DFT results

Within DFT (PBE), Al at the Si position (site 1 of 5) in GeN8Si5 (space group Pm, no. 6) (1 out of 10) (remark: doubtful: the moment doesn't fit the electron count, so bands are partly filled on this k-mesh) is found to have a net spin moment of the cell of 0.744 μB and a largest spin moment on one atom of 0.129 μB.
C substituting for N (site 3 of 6) in Zn6WTeN8 (space group Pm) (12.5% C) was studied in DFT (r2SCAN), where its lattice constant a equals 5.401 Å, its lattice constant b equals 6.472 Å, its lattice constant c equals 5.735 Å, its mean distance from the doped site to its 4 nearest neighbours equals 2.027 Å and its change in volume per atom equals 0.928 %.
Within DFT (PBE), FeGa2N2Ni5 (space group I4/mmm, no. 139) is found to have a magnetic moment of 0.21 μB/atom.
A 2D sheet of NbReS8W2 was studied in DFT (PBE) (remark: doubtful: it includes the strain energy of another functional's geometry), where its energy of mixing from WReS4 and WNbS4 as such sheets equals -126.0 meV/atom.
A neutral H interstitial in HfAl (space group P4/mmm) (32-atom cell, Al-rich) was studied in MACE-MPA-0 (machine-learned potential), where its formation energy equals 0.14 eV.
Cd7S5Te2 (space group R3m) was studied in DFT-LDA, where its lattice constant a equals 4.193 Å and its lattice constant c equals 72.32 Å.
The (100) facet of Au5Li2 (space group C2/m, no. 12) (9.4 Å thin film) was studied in DFT (PBEsol), where its mean distance to the nearest neighbour equals 2.721 Å, its distance between the film's outermost nuclei equals 8.259 Å and its shortest distance between two atoms equals 2.676 Å.
Within PBE0@PBE, orthorhombic germanium monosulfide is found to have a theoretical smallest direct gap of 2.412 eV. As measured, it has a smallest direct gap of 1.59 eV (single crystal, 295 K, photoreflectance).
C4NbTa3 (space group P-6m2, no. 187) was studied in DFT-LDA, where its density of states within about 0.4 eV of the Fermi level equals 0.398 states/eV per atom.
hexagonal hafnium diboride was studied in r2SCAN+rVV10 (remark: doubtful: it includes the strain energy of another functional's geometry), where its formation energy equals -1.10 eV/atom. Measurements on it find a formation enthalpy of -80 kcal/mol (298 K).
In substituting for Si (site 2 of 2) in GeSi3O8 (space group Cmmm) (1 in 6) was studied in DFT-LDA (remark: doubtful: it includes the strain energy of another functional's geometry), where its substitution energy equals 6.96 eV.
Cd2TeS (space group P-4m2) was studied in DFT (PBE) (remark: doubtful: it includes the strain energy of another functional's geometry), where its energy of mixing from CdTe and CdS in the F-43m structure equals 38.83 meV/atom.
Within AM05, ClF3Li4 (space group Pm-3m, no. 221) (remark: doubtful: it includes the strain energy of another functional's geometry) is found to have an energy of mixing from LiF and LiCl in the Fm-3m structure of 155.9 meV/atom.
Within PET-MAD-S 1.6+D3(BJ) (machine-learned potential), a sheet of InGaSSe (space group R3m) (1 layer) is found to have a formation energy of -0.65 eV/atom.
CuSe2 (space group Pa-3) was studied in DFT (PBEsol), where its density of states within about 0.4 eV of the Fermi level equals 0.562 states/eV per atom.
löllingite (iron diarsenide) was studied in rSCAN, where its theoretical band gap equals 0.45 eV. Measurements on it find a band gap of 0.2 eV (marcasite/loellingite type, 300 to 550 K, thermal gap, from slope Eg/2kT, resistivity vs temperature).